We ran OFR2 on HfInMgPd (F-43m) and found that its cell volume per atom is 18.6 Å³ per atom.
We ran MACE-MPA-0 (machine-learned potential) on Pt2Au3 (R-3m) (-1% biaxial strain in the (0001) plane) (remark: without LO-TO splitting) and found that its highest phonon wavenumber at q = 0 (without LO–TO splitting) is 140 cm⁻¹.
When AuIr4Lu (F-43m) is calculated with r2SCAN meta-GGA, the crystal density is 18.78 g/cm³, the mean NN distance is 2.760 Å, the a-axis length is 7.389 Å and the mean distance d_avg of the 6 nearest atoms from the Ir site is 2.612 Å.
We ran PBEsol+D3 on InMg7 (Fm-3m) and found that its DOS within ~0.2 eV of EF is 0.416 states/eV per atom.
When epsilon-Ag3Sn (uniaxially strained by +1.5% along [010]) is calculated with HSE06 hybrid DFT, the cell volume per atom is 19.2 Å³ per atom. Experiment gives unstrained Ag3Sn (Pmmn) a volume of 18.49 Å³/atom (diffraction).
We ran DFT-LDA on O (Cmcm) (at p = 3 GPa) and found that its cell volume per atom is 9.4 Å³ per atom.
When Ga2GeTe (I-42d) ((001) biaxial strain, ε = +2%) is calculated with r2SCAN meta-GGA, the cell volume per atom is 27.1 Å³ per atom.
When Sr2SbAsH2 (Pm) is calculated with r2SCAN meta-GGA, the highest Gamma-point phonon wavenumber of the calculated cell is 1972 cm⁻¹ and the SrAsH–SrSbH mixing energy (P21/m endmembers as reference) is 20.33 meV/atom.
We ran DFT (PBEsol) on Ge2SiC (Pmm2) (+3% biaxial strain in the (001) plane, other dimensions held) and found that its calculated E_gap is 0.00 eV.
We ran r²SCAN+D3(BJ) on 1T-TaS2 (P-3m1) and found that its DOS within ~0.2 eV of EF is 0.511 states/eV per atom and its Fermi-surface average of vF is 5.250 10⁵ m/s.
When IrPS (P213) is calculated with r2SCAN meta-GGA, the formation energy from the elements is -0.88 eV per atom.
When MgGeBi2 (I-42d) is calculated with rev-vdW-DF2 (remark: doubtful: it includes the strain energy of another functional's geometry), the formation energy from the elements is 0.08 eV per atom.
We ran HISS on BaCa2OP2Sr (I4mm) (ε = +1% along [001], all other strain components zero) and found that its calculated E_gap is 1.80 eV.
When CrMoTa2 (Fm-3m) is calculated with r2SCAN meta-GGA, the incompressibility is 233 GPa.
When Hg4Pb2S3Se3 (P1) ((001) biaxial strain, ε = +2%) is calculated with BEEF-vdW (remark: doubtful: it relaxed to a cell whose proportions differ from the given one's by over 8%), the energy relative to the unstrained structure is 0.649 meV/atom and the mean biaxial stress (tension positive) is 0.143 GPa.
We ran r²SCAN+D3(BJ) on Nb2O5 (C2/m) and found that its minimum optical phonon frequency ω_min at the Γ point (imaginary modes negative) is 57.07 cm⁻¹, its direction-averaged optical dielectric constant is 4.103 and its directionally averaged long-wavelength refractive index is 2.026. Experimentally, Nb2O5 (B, C2/c) has a refractive index of 2.64 (at 632.8 nm).
We ran DSH on AlCl5Cs2 (P4/mmm) and found that its calculated minimum direct band gap is 7.684 eV.
We ran PET-OMat-S (machine-learned potential) on CuIrPt4 (I422) and found that its cell volume per atom is 15.6 Å³ per atom.
When GeS4Sc2 (C2/m) is calculated with r2SCAN meta-GGA, the formation energy from the elements is -1.59 eV per atom.
When AgIn3Ni (P3m1) is calculated with TM, the cell volume per atom is 19.3 Å³ per atom.
We ran SevenNet-0 (machine-learned potential) on BBaS4Y (C2/m) and found that its incompressibility is 42 GPa.
When BaO3Ti (Amm2) (+2.25% shear, axes [001] and [010]) is calculated with DFT (PBEsol), the energy relative to the unstrained structure is 0.462 meV/atom and the τ_shear is 0.538 GPa.
When C3IN (P21/m) (at p = 6 GPa) is calculated with HSE06+D3, the calculated minimum direct band gap is 3.484 eV.
We ran SCAN on LaCaNiCu (Amm2) (remark: doubtful) and found that its Fermi-surface average of vF is 3.530 10⁵ m/s.